W2InGaO8 (Imm2), at 1.5 GPa
functional: DFT-HSE06
DOS within ~0.4 eV of EF: 0.300 states/eV per atom

CdGa4Sb4Se (R3m)
functional: DFT-r2SCAN
remark: without LO-TO splitting
highest phonon wavenumber at q = 0 (without LO–TO splitting): 242 cm-1

SiN (silicon mononitride) (Pnnm)
functional: DFT-HSE06
theoretical energy band gap: 2.67 eV

NbNiPt (C2/c), +1.5% biaxial strain in the (001) plane
functional: DFT-PBEsol
cell volume per atom: 14.5 Å3/atom

TiVNi6 (Cmmm)
functional: DFT-r2SCAN
formation energy per atom: -0.32 eV per atom

In3P2As (P-3m1), -1% uniaxial strain along [0001]
functional: DFT-HSE06
theoretical energy band gap: 0.00 eV

A15 trimolybdenum silicide (Pm-3n)
functional: DFT-r2SCAN
remark: doubtful
DOS within ~0.2 eV of EF: 0.402 states/eV per atom

MoCo3 (I4/mmm)
functional: RPA@PBEsol
remark: doubtful: it includes the strain energy of another functional's geometry
formation energy per atom: 0.12 eV per atom
experimental value: MoCo3 (P63/mmc): formation enthalpy -21.2 kJ/mol (298 K, solid-electrolyte emf data)

ZrIn3 (I4/mmm), +1.2% biaxial strain in the (001) plane
functional: HSEsol
remark: without LO-TO splitting
highest phonon wavenumber at q = 0 (without LO–TO splitting): 182 cm-1

Na2TaBiO6 (R3)
functional: TASK
theoretical energy band gap: 1.96 eV

NiRu (Pm-3m), on the lattice of NiMn
functional: DFT-r2SCAN
avg. NN distance rNN: 2.528 Å
mean distance between the ruthenium site and the 8 closest atoms: 2.528 Å

Sc2Ta3TiFe6 (I4mm)
functional: DFT-PBEsol
DOS within ~0.4 eV of EF: 0.699 states/eV per atom
spin polarization P close to the Fermi level: 26.43 %
shear modulus (VRH average): 84.00 GPa
polycrystalline Young's modulus (Hill): 219.6 GPa
highest zone-center phonon frequency of the computed cell: 309.9 cm-1
maximum local spin moment: 0.560 μ_B

Sc2GaAlN4 (P4/mmm)
functional: PET-MAD-S 1.6 (machine-learned potential)
compression modulus: 213 GPa

Li2SiS3 (Cmc21)
functional: DFT-HSE06
theoretical minimum direct energy gap: 4.346 eV

ZnSnTe2 (R-3m)
functional: PET-OMAD-S (machine-learned potential)
formation energy per atom: -0.22 eV per atom

Co2C (dicobalt carbide) (Pnnm), -0.75% biaxial strain in the (001) plane
functional: DFT-PBEsol
cell volume per atom: 8.7 Å3/atom
experimental value: unstrained Co2C (Pnnm): volume 9.38 Å³/atom (diffraction)